Computed values

Ca₅AsP₇ (space group Cm, #8) by GGA-PBEsol (remark: without LO-TO splitting) -> highest optical phonon frequency at Γ 462 cm^-1
Ti₆PdPt intermetallic (space group Pm-3, #200), biaxially strained by +2.25% in the (110) plane by r²SCAN (remark: without LO-TO splitting) -> highest optical phonon frequency at Γ 297 cm^-1
WPt₃ intermetallic (space group P6₃/mmc, #194) by HSE (remark: without LO-TO splitting) -> highest optical phonon frequency at Γ 199 cm^-1
Cd₂Sn₂SSe₂Te (space group Pmm2, #25) by GGA-PBEsol (remark: without LO-TO splitting) -> highest optical phonon frequency at Γ 184 cm^-1
strontium tin phosphide SrSnP (space group P4/nmm, #129) by HSE (remark: without LO-TO splitting) -> highest optical phonon frequency at Γ 360 cm^-1
SrSb2O4 (space group C2/m) by r²SCAN+D3(BJ) (remark: without LO-TO splitting) -> highest optical phonon frequency at Γ 749 cm^-1
lanthanum titanium niobium germanide La₂TiNbGe₂ (space group P-4m2, #115), biaxially strained by +1% in the (001) plane by GGA-PBEsol (remark: without LO-TO splitting) -> highest optical phonon frequency at Γ 253 cm^-1
ZrNiCuIn intermetallic (space group F-43m, #216) by HSE (remark: without LO-TO splitting) -> highest optical phonon frequency at Γ 199 cm^-1
In3Ga2N5 (space group R3m) by GGA-PBEsol (remark: without LO-TO splitting) -> highest optical phonon frequency at Γ 674 cm^-1
Ag₄Au₂TaNbS₈ (space group P-4m2, #115), -3% equibiaxial strain in (001), other strain components zero by r²SCAN (remark: without LO-TO splitting) -> highest optical phonon frequency at Γ 389 cm^-1
Cs₂OsO₂F₄ (space group C2/m, #12), uniaxial strain ε = +2.4% along [001] by r²SCAN (remark: without LO-TO splitting) -> highest optical phonon frequency at Γ 947 cm^-1
Zn₅S₂Se₂Te (space group R3m, #160), biaxially strained by -1.5% in the (10-10) plane by MACE-MPA-0 (machine-learned potential) (remark: without LO-TO splitting) -> highest optical phonon frequency at Γ 317 cm^-1
In₃BSbPAs₂ (space group Cm, #8) by PET-MAD-S 1.6 (machine-learned potential) (remark: without LO-TO splitting) -> highest optical phonon frequency at Γ 594 cm^-1
CO2 (space group R-3c), at 2 GPa by rVV10 (remark: without LO-TO splitting) -> highest optical phonon frequency at Γ 2325 cm^-1 [experiment: CO2 (alpha-CO2 (cubic), Pa-3): highest zone-centre phonon 2344 cm⁻¹ (film, 65 K, infrared transmission spectroscopy)]
sodium manganese selenide NaMnSe₂ (space group I-4m2, #119) by GGA-PBEsol (remark: without LO-TO splitting) -> highest optical phonon frequency at Γ 275 cm^-1
Co₄Mn₃Fe intermetallic (space group Im-3m, #229) by MEAM (force field) (remark: without LO-TO splitting) -> highest optical phonon frequency at Γ 307 cm^-1